crystal & symmetry & system & functional & remark & result & lab value \\
\hline
L21 MnCo₂Sn & - & Co-site As (As_Co), substituted fraction x = 1/16 & PBEsol & - & density of states within about 0.4 eV of the Fermi energy 0.480 states/eV per atom; spin polarisation of the electronic states near the Fermi level 28.34 %; total magnetic moment per cell 40.14 Bohr magnetons; largest atomic spin magnetic moment 3.203 Bohr magnetons & - \\
Ta-W-Ni-Ga compound TaWNi₁₂Ga₂ & I4/mmm & - & OFR2 & doubtful: it includes the strain energy of another functional's geometry & formation energy from the elements -0.3 eV atom⁻¹ & - \\
Fe-Mn-Pd compound FeMn₆Pd & Pmm2 & - & r2SCAN & doubtful & density of states within about 0.4 eV of the Fermi energy 0.840 states/eV per atom; spin polarisation of the electronic states near the Fermi level -14.96 %; largest atomic spin magnetic moment 3.934 Bohr magnetons & - \\
AuAlClBr₃ & P1 & - & r²SCAN+D3(BJ) & - & formation energy from the elements -1.1 eV atom⁻¹ & - \\
InAl6Sb7 & R3m & neutral Sb vacancy (site 6 of 7), 42-atom cell & PBEsol & doubtful & total magnetic moment per cell 0.331 Bohr magnetons; largest atomic spin magnetic moment 0.042 Bohr magnetons & - \\
Ca₂Pd₆As₃ (calcium palladium arsenide) & P6̄2m & (101̄0)-oriented surface, slab thickness = 12.6 Å & PBEsol & - & electron work function 3.9 eV & - \\
Cu₃NbS₃Se & R3m & Se-site As (As_Se), substituted fraction x = 1/4 & LDA & doubtful: it includes the strain energy of another functional's geometry & substitutional energy 1.8 eV & - \\
Pd-Zn-In compound Pd₂ZnIn & Fm3̄m & neutral missing Pd atom (v_Pd), 32-site supercell & LDA & - & density of states within about 0.4 eV of the Fermi energy 0.339 states/eV per atom & - \\
Rb-Zn-Pb-Sn compound Rb₄Zn₂PbSn & Amm2 & - & MACE-MPA-0 (machine-learned potential) & - & average volume per atom 41 Å³/atom & - \\
Ag₄Zn₄Al₃GaTe₁₂ & P1 & - & PBEsol & - & CBM effective mass 0.08 m₀ & - \\
La₂Ir₄CuSi₃ (lanthanum iridium copper silicide) & P4̄m2 & neutral missing Ir atom (v_Ir) (site 1 of 3), 30-site supercell & SOGGA & - & density of states within about 0.4 eV of the Fermi energy 0.562 states/eV per atom & - \\
Nb₂C (niobium carbide) & P3̄m1 & Nb-site Cd (Cd_Nb), substituted fraction x = 1/18 & r²SCAN+SOC & - & density of states within about 0.4 eV of the Fermi energy 0.390 states/eV per atom & - \\
Pd-Zn compound PdZn₅ & Amm2 & (0 1 0)-oriented surface, slab thickness = 8.4 Å & PBEsol & - & electron work function 4.5 eV & - \\
L12 Fe₃Pt & Pm3̄m & - & PBEsol+SOC & - & density of states within about 0.4 eV of the Fermi energy 1.255 states/eV per atom; largest atomic spin magnetic moment 2.556 Bohr magnetons; max. abs. orbital moment on a single atom 0.079 Bohr magnetons & ordered moment 2.7 μB (for Fe) \\
Ti₄MoWSe₂Te₁₀ & Cm & - & r2SCAN & doubtful: it includes the strain energy of another functional's geometry & formation energy referenced to the Cm phases of Ti₂MoSeTe₅ and Ti₂WSeTe₅ -0.285 meV atom⁻¹ & - \\
Pd-Au-In compound PdAuIn₄ & P4/mmm & (1 0 1)-oriented surface, slab thickness = 3.7 Å & vdW-DF3-opt2 & doubtful: it includes the strain energy of another functional's geometry & surface energy σ 0.7 J/m² & - \\